When B20 MnSi (P2_13, #198) is calculated with GGA-PBE, the magnetic moment is 0.49 μB/atom. In experiments on it, the saturation moment per atom is 0.2 μB (cubic B20, single crystal, SQUID magnetometry).
When B2CGeMg (Pmn2_1, #31) (using the CdB2CGe cell parameters) is calculated with GGA-PBEsol, the mean distance to the nearest neighbour is 1.976 Å and the mean distance from the Mg site to its 9 nearest neighbours is 2.530 Å.
We ran GGA-PBEsol on C5GeSi6 (Cm, #8) (-4.5% equibiaxial strain in (010)) (remark: doubtful) and found that its energy relative to the unstrained cell is 67.12 meV/atom.
When NbSe4V (P-6m2, #187) is calculated with PBE+D3(BJ), the lattice constant a is 3.364 Å, the lattice constant c is 12.38 Å, the density is 6.294 g/cm³, the mean distance to the nearest neighbour is 2.540 Å, the shortest distance from Nb to its first shell of neighbours is 2.581 Å and the longest distance from Nb to its first shell of neighbours is 2.581 Å.